* AgOs4Zr5 [P4/mmm]: r²SCAN volume 18.1 Å³ per atom
* Ba3Si2As4 [C2/c]: r²SCAN+rVV10 volume 30.2 Å³ per atom [experiment: volume = 30.00 Å³/atom (diffraction)]